{"compound": "NiAl4", "space_group": "I4/m", "system": "-1.2% biaxial strain in the (001) plane", "method": "DFT (PBEsol)", "mean atomic volume [Å3/atom]": 14.1}
{"compound": "tetragonal YScCu2O2Se2", "space_group": "P4mm, No. 99", "method": "DFT (r2SCAN)", "mean atomic volume [Å3/atom]": 15.6}
{"compound": "NbNi3", "space_group": "Pmmn", "method": "DFT (r2SCAN)", "mean atomic volume [Å3/atom]": 12.0, "measured": "volume 12.44 Å³/atom (diffraction)"}
{"compound": "monoclinic PtV2S6", "space_group": "C2/m, No. 12", "system": "under 1.5 GPa", "method": "rVV10", "mean atomic volume [Å3/atom]": 17.6}
{"compound": "CsRbSn2O3", "space_group": "R-3m", "method": "DFT (LDA)", "mean atomic volume [Å3/atom]": 22.8}
{"compound": "LiNbRhGa", "space_group": "F-43m", "method": "rSCAN", "mean atomic volume [Å3/atom]": 14.2}
{"compound": "monoclinic C6HI2N3O6", "space_group": "C2, No. 5", "system": "under 1.5 GPa", "method": "r²SCAN+D3(BJ)", "mean atomic volume [Å3/atom]": 13.9}
{"compound": "trigonal Hg3Zn3SSe5", "space_group": "P3m1, No. 156", "system": "(0001) plane strained biaxially by +2.4%", "method": "DFT (PBEsol)", "mean atomic volume [Å3/atom]": 25.8}
{"compound": "rhombohedral NaTaF6", "space_group": "R-3m, No. 166", "method": "DFT (r2SCAN)", "mean atomic volume [Å3/atom]": 15.9}
{"compound": "mawsonite Cu6Fe2SnS8", "method": "MACE-MPA-0 (machine-learned potential)", "remark": "not the ground state", "mean atomic volume [Å3/atom]": 18.1, "measured": "volume 18.22 Å³/atom (diffraction)"}
{"compound": "α-MnSO4", "system": "(001) plane strained biaxially by -2.4%", "method": "DFT (r2SCAN)", "mean atomic volume [Å3/atom]": 11.8, "measured": "unstrained MnSO4 (Cmcm): volume 12.09 Å³/atom (diffraction)"}
{"compound": "orthorhombic Ga2TeSe", "space_group": "Ima2, No. 46", "system": "(001) plane strained biaxially by +3%", "method": "rMS-RPBEl", "mean atomic volume [Å3/atom]": 27.0}
{"compound": "monoclinic Au7In2Ga2", "space_group": "C2/m, No. 12", "system": "under 15 GPa", "method": "hybrid DFT (HSE06)", "mean atomic volume [Å3/atom]": 17.0}
{"compound": "tetragonal CrPt4Ni3", "space_group": "I4/mmm, No. 139", "system": "-3.6% axial strain in the [001] direction", "method": "DFT (PBEsol)", "mean atomic volume [Å3/atom]": 12.8}
{"compound": "rhombohedral Al5SeP4", "space_group": "R-3m, No. 166", "method": "hybrid DFT (HSE06)", "mean atomic volume [Å3/atom]": 16.7}
{"compound": "hexagonal Cs4K2SbP", "space_group": "P-6m2, No. 187", "method": "DFT (PBEsol)", "mean atomic volume [Å3/atom]": 44.4}
{"compound": "monoclinic Ba2LaNbO6", "space_group": "C2/m, No. 12", "method": "DFT (r2SCAN)", "mean atomic volume [Å3/atom]": 16.2, "measured": "volume 16.10 Å³/atom (diffraction)"}
{"compound": "Ti12CO3N2", "space_group": "Cmm2", "method": "hybrid DFT (HSE06)", "mean atomic volume [Å3/atom]": 12.2}
{"compound": "trigonal TiCuB", "space_group": "P-3m1, No. 164", "method": "DFT (PBEsol)", "mean atomic volume [Å3/atom]": 11.3}
{"compound": "HfSn3SSe7", "space_group": "P3m1", "method": "SevenNet-l3i5+D3(BJ) (machine-learned potential)", "mean atomic volume [Å3/atom]": 25.4}
{"compound": "Sn6Ge5Si5", "space_group": "P3m1", "system": "+2% biaxial strain in the (0001) plane", "method": "DFT (r2SCAN)", "mean atomic volume [Å3/atom]": 27.1}
{"compound": "rhombohedral In2Ni3As", "space_group": "R-3m, No. 166", "method": "vdW-DF2", "mean atomic volume [Å3/atom]": 17.2}
{"compound": "trigonal H8TiN2F6", "space_group": "P-3m1, No. 164", "system": "under 1 GPa", "method": "r²SCAN+D3(BJ)", "mean atomic volume [Å3/atom]": 7.9, "measured": "H8TiN2F6 (P-3m1) at ambient pressure: volume 8.39 Å³/atom (diffraction)"}
{"compound": "orthorhombic SO2Cl2", "space_group": "Fdd2, No. 43", "system": "under 4 GPa", "method": "rev-vdW-DF2", "remark": "doubtful: it relaxed to a cell whose proportions differ from the given one's by over 8%", "mean atomic volume [Å3/atom]": 17.3}